DFT results

At the r²SCAN level, germanium dioxide (I4/m, No. 87) shows a heat of formation of -1.75 eV per atom. As measured, GeO2 (phase not stated) has a formation enthalpy of -580 kJ/mol (298 K).
According to MS-PBEl, Mg3ZrCu4 (Im-3m) (remark: doubtful: it includes the strain energy of another functional's geometry) has a heat of formation of -0.03 eV per atom.
According to r²SCAN, NaLi<sub>2</sub>SbBr<sub>6</sub> (R-3, No. 148) has a heat of formation of -1.43 eV per atom.
At the PBEsol+D3(BJ) level, PbFCl-type lanthanum fluorosulfide shows a heat of formation of -3.26 eV per atom.
At the SevenNet-l3i5 (machine-learned potential) level, Sc3ZnO (Pm-3m) shows a heat of formation of -1.48 eV per atom.
At the DFT-LDA level, CsNaSe (P4/nmm) shows a heat of formation of -1.17 eV per atom.
At the r2SCAN+SOC level, Hf<sub>6</sub>AuSn (Pm-3, No. 200) (remark: doubtful: it includes the strain energy of another functional's geometry) shows a heat of formation of -0.30 eV per atom.
At the DFT-LDA level, BaCu<sub>2</sub>Al<sub>3</sub> (P6/mmm, No. 191) shows a heat of formation of -0.26 eV per atom.
At the r²SCAN level, InGaAlBSb4 (P222) shows a heat of formation of 0.03 eV per atom.
According to rSCAN, β-dichromium nitride (P-31m, No. 162) (remark: doubtful: it includes the strain energy of another functional's geometry) has a heat of formation of -0.26 eV per atom. Measurements on it find a formation enthalpy of -30.8 kcal/mol (298.15 K, combustion calorimetry).
At the HSE level, InGeSb (P2<sub>1</sub>3, No. 198) shows a heat of formation of 0.25 eV per atom.
According to MACE-MPA-0 (machine-learned potential), Nb<sub>10</sub>AgAu (C2/m, No. 12) has a heat of formation of 0.04 eV per atom.
At the DFT-LDA level, Mg<sub>2</sub>ZrAu<sub>4</sub>Ge (P4/mmm, No. 123) shows a heat of formation of -0.44 eV per atom.
At the r2SCAN+D3(BJ) level, AlTaO4 (I41md) shows a heat of formation of -3.19 eV per atom.
According to HSE, Mg<sub>2</sub>Zn<sub>2</sub>S<sub>3</sub>Te (R3m, No. 160) has a heat of formation of -1.06 eV per atom.
According to OFR2, LaNi<sub>4</sub>Ag (F-43m, No. 216) has a heat of formation of -0.18 eV per atom.
According to GGA-PBEsol, Nb<sub>2</sub>W<sub>3</sub>C<sub>2</sub>N<sub>3</sub> (P-6m2, No. 187) has a heat of formation of -0.58 eV per atom.
According to PBEsol+SOC, In3AlPAs3 (R3m) (remark: doubtful: it includes the strain energy of another functional's geometry) has a heat of formation of -0.24 eV per atom.
At the MS2 level, AgAlSe2O8 (C2/m) (remark: doubtful: it includes the strain energy of another functional's geometry) shows a heat of formation of -1.15 eV per atom.
According to rSCAN, Mo<sub>2</sub>PtCu (Pmm2, No. 25) (remark: doubtful: it includes the strain energy of another functional's geometry) has a heat of formation of -0.06 eV per atom.
At the RPA@r2SCAN level, ordered SnS0.5Te0.5Se (Cm) shows a heat of formation of -0.31 eV per atom.
According to PET-OMat-S+D3(BJ) (machine-learned potential), Mg3InAlS6 (R3m) has a heat of formation of -1.13 eV per atom.
According to revTPSS, SrLi2Te2 (I4/mmm) (remark: doubtful: it includes the strain energy of another functional's geometry) has a heat of formation of -1.31 eV per atom.
At the AM05 level, beta-molybdenum disilicide shows a heat of formation of -0.63 eV per atom. In the lab, MoSi2 (I4/mmm) shows a formation enthalpy of -132 kJ/mol (298 K, Knudsen effusion).
According to vdW-DF, TaSi (P-6m2, No. 187) has a heat of formation of -0.14 eV per atom.
At the DFT-LDA level, Ta<sub>4</sub>NbMoC<sub>3</sub> (P3m1, No. 156) shows a heat of formation of -0.53 eV per atom.
According to RPA@r2SCAN, VMnIn (I4mm, No. 107) has a heat of formation of 0.02 eV per atom.
At the PET-OMat-S (machine-learned potential) level, Zr4Pd4Li3Ag (Imm2) shows a heat of formation of -0.37 eV per atom.
At the HSE06+D3(BJ) level, I<sub>2</sub>BrF (C2/m, No. 12) shows a heat of formation of -0.68 eV per atom.
According to HSE, Ba<sub>2</sub>Au<sub>3</sub>Ga (Pmm2, No. 25) has a heat of formation of -0.67 eV per atom.
According to HSE, RhSb (P2<sub>1</sub>3, No. 198) has a heat of formation of -0.47 eV per atom.
According to SCAN, BaAl<sub>2</sub>Ge<sub>2</sub>O<sub>8</sub> (P-3, No. 147) (remark: doubtful: it includes the strain energy of another functional's geometry) has a heat of formation of -2.71 eV per atom.